Computed values

formula & symmetry & case & method & result & expt. \\
\hline
FrAlHBr3 & P21/c & - & HSE06+D3 & calculated smallest direct band-gap energy E$_g$,dir 6.35 eV; bandgap calculated with spin–orbit coupling (SOC) 6.21 eV; D$_{calc}$ 4.30 g cm⁻³; energy relative to competing phases 14 meV atom⁻¹ & - \\
W-Pt compound WPt & P4/mmm & - & r2SCAN & bulk elastic modulus 320 GPa & - \\
SrScO(BO$_3$) & Pnma & - & DD-r2SCANH with spin-orbit coupling & calculated bandgap energy 7.5 eV & - \\
lanthanum titanium vanadium oxide (La$_2$TiVO$_6$) & R$\bar{3}$ & - & r2SCAN & max. atomic moment 1.86 Bohr magnetons; μ$_{0M}$ 0.00 T; E(lowest non-FM order) − E(FM) -41 meV per magnetic atom & - \\
sodium lithium niobium oxide (NaLi$_4$NbO$_5$) & P$\bar{1}$ & - & r2SCAN & calculated smallest direct band-gap energy E$_g$,dir 4.36 eV & - \\
cesium lithium indium hydride (Cs$_2$LiInH$_6$) & P$\bar{3}$m1 & - & r2SCANh & calculated smallest direct band-gap energy E$_g$,dir 2.91 eV; D$_{calc}$ 3.66 g cm⁻³; energy relative to competing phases 35 meV atom⁻¹ & - \\
rubidium lutetium sulfide (RbLuS$_2$) & R$\bar{3}$m & - & r2SCAN+rVV10 & shear modulus G 33 GPa; Young's modulus 81 GPa & - \\
Sr$_2$CoO$_2$Br$_2$ & I4/mmm & - & r2SCAN+rVV10 & D$_{calc}$ 5.24 g cm⁻³; energy relative to competing phases 0 meV atom⁻¹; atomization energy per atom 4.80 eV per atom & - \\
tetragonal LaVO4 & I41/amd & - & r2SCAN+D3 & heat of formation -3.3 eV per atom & - \\
Fe8N7 & P-42m & - & r2SCAN & calculated bandgap energy 0.0 eV & - \\
Na$_2$SiTeO$_6$ & R$\bar{3}$ & - & a learned potential, on a structure that the potential relaxed and DFT didn't & V$_{MLIP}$ (MLIP-relaxed geometry, not DFT-relaxed) 9.54 Å³ per atom; MLIP formation energy (MLIP-relaxed structure, no DFT relaxation) -1.932 eV per atom; energy relative to competing phases from a machine-learning potential, on a geometry optimized with the potential but not with DFT 163 meV atom⁻¹ & - \\
calcium magnesium cadmium phosphide (CaMg$_4$CdP$_4$) & P$\bar{3}$m1 & - & r2SCAN & heat of formation -0.8 eV per atom & - \\
Ta4NiSi & P4/mcc & - & r2SCAN & bulk elastic modulus 229 GPa & - \\
cesium hexafluorotantalate & R$\bar{3}$ & - & r2SCAN+rVV10 & heat of formation -3.6 eV per atom & - \\
yttrium scandium sulfide (YScS$_3$) & Pnma & - & HSE06 & calculated bandgap energy 2.8 eV & - \\
Y-Pd-Al compound YPd$_2$Al$_3$ & P6/mmm & - & r2SCAN & cell volume per atom 17 Å³ per atom & - \\
ZrCr4As2 & P42/mnm & double counting: fixed, kelvin: 600 & PBEsol+DMFT at 600 K with a fixed double counting, paramagnetic & band gap of the paramagnetic state from DMFT 0.0 eV; DMFT quasiparticle mass enhancement m*/m$_b$ 2.9; DMFT Sommerfeld coefficient per mole of formula units 74.2 mJ/(mol K²); largest persistent on-site moment along one axis in the paramagnetic DMFT solution 1.5 Bohr magnetons; highest DMFT-calculated instantaneous local moment along the quantization axis 2.59 Bohr magnetons & - \\
hexagonal nickel selenide & - & no spin & r2SCAN & D$_{calc}$ 7.52 g cm⁻³; atomization energy per atom 3.85 eV per atom; total DOS at the Fermi energy 0.66 per eV per atom & NiSe (hexagonal, P63/mmc): density 7.2 g/cm³ (298 K); NiSe (phase not stated): cohesive energy 728 kJ/mol (heats of formation) \\
Sm-Os compound Sm$_3$Os & Pnma & - & r2SCAN & D$_{calc}$ 9.41 g cm⁻³; energy relative to competing phases -10 meV atom⁻¹; total DOS at the Fermi energy 0.74 per eV per atom & - \\
CoCrO4 & Cmcm & - & r2SCAN+U & D$_{calc}$ 4.07 g cm⁻³; energy relative to competing phases -40 meV atom⁻¹ & CoCrO4 (phase not stated): density 4 g/cm³ (298 K) \\
rubidium magnesium chloride (Rb$_2$MgCl$_4$) & I4/mmm & - & r2SCAN+rVV10 & heat of formation -2.3 eV per atom & - \\
barium cadmium phosphide (BaCd$_2$P$_2$) & P$\bar{3}$m1 & - & HSE06 & calculated smallest direct band-gap energy E$_g$,dir 1.54 eV & band gap 1.46 eV (powder, photoluminescence) \\
tellurium & I4/mcm & - & PBE & magnetization M 0.0 μ_B/atom & - \\
barium dysprosium gallium oxide (Ba$_{18}$Dy$_7$Ga$_5$O$_{36}$) & P321 & - & HSE06 & cell volume per atom 16 Å³ per atom & - \\